Zn2(TeO3)Br2 (Pccn): theory against experiment

Density. Calculations give 4.84 g/cm³ with r2SCAN+rVV10. Measurements give 4.725 g/cm³ (orthorhombic, single crystal, calculated from X-ray cell).

Volume. Calculations give 20.01 Å³/atom with r2SCAN+rVV10. In the lab it is 20.48 Å³/atom (293 K, diffraction).